DFT results

DFT (LDA) gives ordered GaTe0.75Se0.25 in No. 156 (+2.25% shear strain between [0001] and [11-20]) an energy relative to the unstrained cell of 0.436 meV/atom and a shear stress of 0.219 GPa. DFT-r2SCAN predicts that BaCd2P2 in No. 164 has a density of 5.462 g/cm³, a mean distance to the nearest neighbour of 2.789 Å, a lattice constant a of 4.426 Å, a lattice constant c of 7.601 Å and a mean distance from the Ba site to its 6 nearest neighbours of 3.263 Å. Measurements on it find a = 4.402 Å (powder, Guinier X-ray diffraction). DFT-r2SCAN gives ScNbRuFe in F-43m (remark: without LO-TO splitting) a highest zone-center phonon of 283 cm-1. DFT-HSE06 predicts that B2PN in No. 115 has a lowest optical phonon at the zone centre (negative if imaginary) of 433.3 cm⁻¹. rVV10 predicts that PtCl3I in No. 12 (+1.2% biaxial strain in the (001) plane) has a lowest optical phonon at the zone centre (negative if imaginary) of 50.67 cm⁻¹. r²SCAN+rVV10 gives BSi2Sb in No. 122 a density of states within about 0.2 eV of the Fermi level of 0.047 states/eV per atom. r²SCANh gives Al6As5Sb in P-4m2 a calculated smallest direct gap of 1.885 eV. r²SCAN+SOC gives MgAg2SiSe4 in No. 121 (-3% uniaxial strain along [001]) a calculated smallest direct gap of 1.227 eV. DFT (LDA) gives ScNbMoGa in No. 99 (+1% biaxial strain in the (110) plane) a density of states within about 0.2 eV of the Fermi level of 0.684 states/eV per atom, a mean Fermi velocity of 3.127 10⁵ m/s, an energy relative to the unstrained cell of 2.066 meV/atom and a mean in-plane stress, positive in tension of 2.074 GPa. GAM gives ordered AlAs0.5Sb0.5 in No. 115 an electron effective mass of 0.09 m_e. r²SCAN+rVV10 gives ordered ZnTe0.25S0.75 in No. 6 a lowest optical phonon at the zone centre (negative if imaginary) of 36.23 cm⁻¹. PET-OMAD-S+D3(BJ) (machine-learned potential) predicts that CsIBr2 in No. 166 has a shear modulus (Hill average) of 7.40 GPa, a Young's modulus (Hill average) of 19.04 GPa, an elastic constant C11 of 27.42 GPa, an elastic constant C12 of 10.11 GPa, an elastic constant C13 of 4.35 GPa and an elastic constant C33 of 41.63 GPa. DFT-HSE06 predicts that W in Pm-3n (+2.4% biaxial strain in the (110) plane, other dimensions held) (remark: without LO-TO splitting) has a highest zone-center phonon of 226 cm-1. r²SCAN+rVV10 predicts that K2Pb2S3 in No. 12 has a volume of 31 Å³/atom. WC gives CsRbZnS in No. 216 an electron effective mass of 0.30 m_e. DFT-r2SCAN predicts that Li3MoO3F3 in R3 (at 1.5 GPa) (remark: without LO-TO splitting) has a highest zone-center phonon of 943 cm-1.